Computed values

When cubic TaK<sub>2</sub>Br<sub>6</sub> [Fm-3m] ((001) in-plane biaxial strain of +0.75%) is calculated with r²SCAN, the volume is 32.1 Å³/atom.
We ran r²SCAN on orthorhombic Ni<sub>4</sub>Ti<sub>2</sub>HfSb<sub>4</sub> [Ama2] and found that its volume is 18.8 Å³/atom.
We ran SCAN+rVV10 on trigonal Al<sub>3</sub>B<sub>5</sub>N<sub>5</sub>P<sub>3</sub> [P3m1] and found that its volume is 10.5 Å³/atom.
When monoclinic Ag<sub>4</sub>SiGeS<sub>6</sub> [Cm] is calculated with PBEsol, the volume is 21.1 Å³/atom.
When tetragonal Al<sub>8</sub>Fe<sub>4</sub>La [I4/mmm] (P = 5 GPa) is calculated with MACE-MPA-0 (machine-learned potential), the volume is 14.5 Å³/atom.
We ran HSE06 on tetragonal SnPt<sub>6</sub>Ta [P4/mmm] and found that its volume is 15.9 Å³/atom.
When Au6Sn2Bi3Sb [Amm2] (+1.6% uniaxial strain along [001]) is calculated with PBEsol, the volume is 24.0 Å³/atom.
When Ruddlesden-Popper Sr2SnO4 [I4/mmm] (-1% uniaxial strain along [110]) is calculated with PBEsol, the volume is 14.7 Å³/atom.
When tetragonal IrCaNaH<sub>6</sub> [P4/nmm] ((001) in-plane biaxial strain of +0.8%) is calculated with r²SCAN, the volume is 10.7 Å³/atom.
We ran r²SCAN on CoSn4 [P4/nbm] and found that its volume is 23.0 Å³/atom.
We ran PBEsol on rhombohedral AlGa<sub>3</sub>BN<sub>5</sub> [R3m] and found that its volume is 10.1 Å³/atom.
When tetragonal HgZnSe<sub>2</sub> [P-4m2] is calculated with r²SCAN, the volume is 26.0 Å³/atom.
When tetragonal FeCuSb [P4/nmm] is calculated with PBEsol, the volume is 15.3 Å³/atom.
We ran PBEsol on monoclinic NiZr<sub>2</sub>S<sub>4</sub> [Cm] (-3% strain applied along the [010] axis) and found that its volume is 18.3 Å³/atom.
We ran r²SCAN on monoclinic TiAl [C2/m] and found that its volume is 18.0 Å³/atom.
When tetragonal Mo<sub>2</sub>CdCaO<sub>8</sub> [I-4] is calculated with r²SCAN, the volume is 12.7 Å³/atom.
We ran OFR2 on tetragonal Al<sub>4</sub>Ir<sub>5</sub>Hf [P4/mmm] and found that its volume is 14.1 Å³/atom.
When monoclinic C<sub>7</sub>Br<sub>5</sub>N [Pc] is calculated with r2SCAN+D3(BJ), the volume is 20.7 Å³/atom.
When C6H12N2O4 [P-1] (at 4 GPa) is calculated with r2SCAN+D3(BJ) (remark: doubtful: the cell isn't fully relaxed), the volume is 7.0 Å³/atom. In the lab, C6H12N2O4 (P-1) at ambient pressure shows a volume of 8.17 Å³/atom (120 K, diffraction).
We ran SCAN on cubic SrGeH<sub>6</sub> [Fm-3m] and found that its volume is 16.3 Å³/atom.
When GeO2 [C2/m] (-0.5% uniaxial strain along [001]) is calculated with SevenNet-0 (machine-learned potential), the volume is 22.1 Å³/atom. Measurements on unstrained GeO2 (P42/mnm) find a volume of 9.23 Å³/atom (diffraction).
We ran HSE06 on tetragonal americium(III) oxychloride [P4/nmm] (+0.75% strain applied along the [110] axis) and found that its volume is 18.4 Å³/atom. Experimentally, unstrained AmOCl (P4/nmm) has a volume of 18.08 Å³/atom (diffraction).
When tetragonal Ga<sub>4</sub>Pt<sub>5</sub>Mn [P4/mmm] is calculated with HSEsol, the volume is 14.6 Å³/atom.
We ran LDA on trigonal Sc<sub>6</sub>AsN<sub>5</sub> [P31m] ((0001) in-plane biaxial strain of -0.5%) and found that its volume is 14.9 Å³/atom.
We ran HSE06 on orthorhombic LiK<sub>2</sub>Sb [Cmcm] and found that its volume is 35.7 Å³/atom.
We ran PBEsol on WFe3Ni4 [I4/mmm] and found that its volume is 11.1 Å³/atom.
We ran PET-OMat-S (machine-learned potential) on tetragonal V<sub>5</sub>Te<sub>4</sub> [I4/m] and found that its volume is 20.8 Å³/atom.
We ran optB88-vdW on Sr3C [Cmme] and found that its volume is 36.8 Å³/atom.
We ran LDA on ScNi2Cd [Fm-3m] and found that its volume is 14.0 Å³/atom.
When trigonal Mo2SSeTe2 [P3m1, no. 156] is calculated with rev-vdW-DF2, the volume is 22.0 Å³/atom.
We ran PBEsol on rhombohedral SnCd<sub>2</sub>Pb<sub>2</sub>Se<sub>5</sub> [R3m] (R3m-ordered, unlike-pair fraction 12%) and found that its volume is 25.5 Å³/atom.
We ran SCAN+rVV10 on trigonal Sn<sub>3</sub>Ge<sub>12</sub>Si [P3m1] and found that its volume is 24.5 Å³/atom.